LaLuO3 (P3m1), (11-20) surface, 3.8 Å film / DFT-PBE / ionization potential 4.57 eV
BaSrO2, (11-20) film, about 8 Å thick ({110} on the underlying cubic axes) / DFT (r2SCAN) / ionization potential 3.02 eV
monoclinic Sr2MgB2O6 (C2/m, No. 12), (100) surface, 12.0 Å thin film / r2SCAN+rVV10 / ionization potential 4.68 eV
trigonal Al2NP (P3m1, No. 156), (11-20) surface, 8.6 Å thin film / hybrid DFT (HSE06) / ionization potential 5.49 eV
orthorhombic MgSiN2, (010) surface, 16.2 Å thin film / PW91 / ionization potential 5.52 eV
SiGeO4 (P21), (100) surface, 4.4 Å film / DFT (LDA) / ionization potential 8.54 eV
rhombohedral GeBi2Te4 (R-3m, No. 166), 2D sheet, 1L nanosheet / hybrid DFT (HSE06) / ionization potential 5.49 eV
trigonal CaBe2As2 (P-3m1, No. 164), (11-20) surface, 5.7 Å thin film / DFT (LDA) / ionization potential 4.38 eV
rhombohedral ordered Mg0.75Zn0.25O (R-3m, No. 166), (11-20) surface, 6.0 Å thin film / DFT-PBEsol / ionization potential 4.82 eV
trigonal Pb2SnS2Se (P3m1, No. 156), (11-20) surface, 4.3 Å thin film / HSEsol / ionization potential 5.13 eV
OI-HfO2, (001) surface, 10.1 Å thin film / vdW-DF-C09 / ionization potential 7.19 eV
monoclinic TlAlPAs (Pm, No. 6), (010) surface, 10.4 Å thin film / DFT-PBE / ionization potential 5.17 eV
rhombohedral LuOF (R-3m, No. 166), (0001) surface, 18.6 Å thin film / PBEsol+D3(BJ) / ionization potential 6.49 eV
BeSiP2, (11-20)-oriented film, approximately 11 Å thick, indexed in the ordered unit cell, with Sb on the outermost P sites / LAK / ionization potential 5.12 eV
cubic Cs2SnI6 (Fm-3m, No. 225), (111) surface, 20.0 Å thin film / revPBE / ionization potential 5.56 eV [experiment: Cs2SnI6 (Fm-3m): ionisation energy = 5.94 eV (powder, 300 K, UPS)]
perovskite BaZrS3, (100) surface, 10.6 Å thin film / HSE06@PBE / ionization potential 6.35 eV
HgTe, (110)-oriented film, roughly 12 Å in thickness, outermost Te sites occupied by S / DFT-PBE / ionization potential 5.18 eV
rhombohedral ScZnAlO4 (R3m, No. 160), (11-20) surface, 4.8 Å thin film / DFT-PBE / ionization potential 5.64 eV
tetragonal ordered Zr0.5Ti0.5O2 (I-4m2, No. 119), (100) surface, 3.9 Å thin film / DFT-PBE / ionization potential 7.18 eV
GaBN2 (P3m1), (11-20) surface, 4.3 Å film / DFT (LDA) / ionization potential 5.49 eV
orthorhombic Hf3SiO8 (Cmmm, No. 65), (010) surface, 9.9 Å thin film / PBE0@PBE / ionization potential 8.74 eV
2H-GaCuO2 (P63/mmc), (10-10) surface, 7.9 Å film / HSE06+D3(BJ) / ionization potential 5.78 eV
monoclinic KSbSe2 (P2/c, No. 13), (001) surface, 12.5 Å thin film / DFT (LDA) / ionization potential 5.10 eV
Ge2NCl (Pmn21), sheet, 2 layers / rev-vdW-DF2 / ionization potential 5.77 eV
monoclinic GaAlO3 (C2/m, No. 12), (001) surface, 5.6 Å thin film / DFT-PBE / ionization potential 6.82 eV
monoclinic FeC2N2Te2 (C2/m, No. 12), 2D sheet, 2-layer slab / rev-vdW-DF2 (remark: doubtful) / ionization potential 4.62 eV
trigonal ordered Mg0.5Zn0.5O (P3m1, No. 156), (11-20) surface, 9.9 Å thin film / HSE06@PBE / ionization potential 7.21 eV
In3PAsSb (Imm2), (100) surface, 6.5 Å film / revPBE+D3(BJ) / ionization potential 4.49 eV
rhombohedral ordered In0.5Ga0.5Se (R3m, No. 160), 2D sheet, 4-layer slab / PBE+D3(BJ) (remark: doubtful) / ionization potential 5.60 eV
NbN (I41md), (110) surface, 13.4 Å film / DFT (r2SCAN) / ionization potential 2.95 eV
Si2CN4 (Aea2), (100) surface, 8.3 Å film / DFT-PBE / ionization potential 6.31 eV
CdHfO3 (R3c), (11-20) surface, 5.5 Å film / DFT-PBEsol / ionization potential 6.00 eV